[r2SCAN meta-GGA] hexagonal Ni₂TiSi (space group P6₃/mmc, No. 194), (101̄2) face, no spin: surface energy = 2.5 J m-2
[G0W0 from r²SCAN (with r²SCAN's spin-orbit coupling added)] SrPb3S4 (space group R-3m): calculated Eg^dir (G0W0+SOC) = 1.19 eV, calculated direct QP gap minus fundamental QP gap (G_0W_0, SOC included) = 0.00 eV
[r²SCAN+U] Co-åkermanite (Ca₂CoSi₂O₇): crystal density = 3.33 g cm⁻³, formation energy with respect to competing phases = 15 meV atom⁻¹
[HSE06 hybrid DFT] Mo2TeSe3 (space group Cmce): calculated band gap = 1.4 eV; vs observed: Mo2TeSe3 (alloy, P63/mmc): optical gap = 1.42 eV (1 layer, photoluminescence peak)
[r2SCAN meta-GGA] monoclinic CoP₂ (space group P2₁/c, No. 14): crystal density = 5.17 g cm⁻³, cohesive energy = 4.35 eV per atom; vs observed: density = 5.08 g/cm³ (monoclinic, 300 K)
[r2SCAN meta-GGA] ScNiB2 (space group Pnma), (201) surface, no spin: surface energy = 2.3 J m-2
[r²SCAN+rVV10] trigonal MgZn₂Sb₂ (space group P3̄m1, No. 164), no spin: calculated band gap = 0.0 eV
[r²SCAN0] cubic Ba₈Zr₇TiO₂₄ (space group Pm3̄m, No. 221): formation energy = -3.6 eV per atom
[r²SCAN, harmonic] CaHfSb2 (space group R-3m): min. optical phonon freq. at Γ (DFT-r2SCAN, neg. if imag.) = 104 cm^-1, ω_max(Γ) (r2SCAN, no LO-TO splitting) = 190 cm^-1, softest cell-doubling zone-boundary phonon in r2SCAN (imaginary frequencies given as negative) = 43 cm^-1, softest unstable phonon frequency calculated with the r2SCAN functional (negative, or 0 if there is none) = 0 cm^-1, highest r2SCAN phonon frequency = 201 cm^-1, average phonon frequency ⟨ω⟩ calculated with r2SCAN = 123 cm^-1
[G0W0 from r²SCAN (with r²SCAN's spin-orbit coupling added)] trigonal GeAs₄Te₇ (space group P3̄m1, No. 164): calculated Eg^dir (G0W0+SOC) = 0.57 eV, calculated direct QP gap minus fundamental QP gap (G_0W_0, SOC included) = 0.17 eV
[the study of a defect in HSE06 (with r²SCAN+rVV10's lattice and size correction)] orthorhombic CdZn₄Te₄Se (space group Imm2, No. 44), vanadium-for-Cd substitution: depth of the defect donor level from the conduction band edge (HSE06 hybrid functional) = 1.49 eV, HSE06 depth of the defect's deepest level from the nearer band edge = 0.55 eV
[r2SCAN meta-GGA] rhombohedral Ti₂NbMo₂ (space group R3̄m, No. 166), (123̄5) face: vacuum work function = 3.7 eV
[HSE06 hybrid DFT] cubic perovskite SrSiO₃: calculated smallest direct gap = 5.53 eV, crystal density = 5.59 g cm⁻³, formation energy with respect to competing phases = 310 meV atom⁻¹; vs observed: SrSiO3 (hexagonal SrSiO3): density = 3.65 g/cm³ (single crystal)
[the study of adsorption in BEEF-vdW (on RPBE's structures)] orthorhombic SrMgPt (space group Pnma, No. 62), (1 0 1) face: BEEF-vdW ensemble uncertainty in the H adsorption energy = 0.07 eV, BEEF-vdW uncertainty in the adsorption energy of CO = 0.18 eV, BEEF-vdW error estimate for the adsorption energy of H relative to that of CO = 0.14 eV
[r2SCAN meta-GGA] monoclinic LaCu₁₁Al (space group C2/m, No. 12): formation energy = -0.1 eV per atom
[r2SCAN meta-GGA] tetragonal KGdSe₄ (space group P4/nbm, No. 125): magnetic moment = 0.0 Bohr magnetons per atom
[HSE06+D3] orthorhombic Ag₂GeSe₂S (space group Cmc2₁, No. 36): atomic volume = 23 Å³/atom
[DD-RSH-CAM with spin-orbit coupling] monoclinic Ag₄HgGe₂S₇ (space group Cc, No. 9): calculated band gap = 2.0 eV
[r²SCAN+rVV10] TaNi2Te2 (space group Pnma): formation energy = -0.4 eV per atom
[r2SCAN meta-GGA] trigonal Ag₁₈FeN₆Se₅O₁₈ (space group P3, No. 143): crystal density = 6.51 g cm⁻³, formation energy with respect to competing phases = 345 meV atom⁻¹, cohesive energy = 3.21 eV per atom
[GW (G0W0 from r²SCAN)] hexagonal CsCdBr₃ (space group P6₃/mmc, No. 194), start: r²SCAN: calculated band gap = 5.2 eV; vs observed: optical gap = 4.1 eV (experimental value quoted from earlier work)
[r2SCAN meta-GGA] monoclinic RuIr₈As₂₃ (space group Pm, No. 6): magnetic moment = 0.0 Bohr magnetons per atom
[r²SCAN+U] pyrochlore Lu₂V₂O₇: crystal density = 7.71 g cm⁻³
[the study of doping limits (r²SCAN, against HSE06's band edges)] orthorhombic LaGaO₃ (space group Pnma, No. 62): n-type doping limit below the CBM = 1.11 eV, p-type pinning level E_pin − E_VBM = 1.17 eV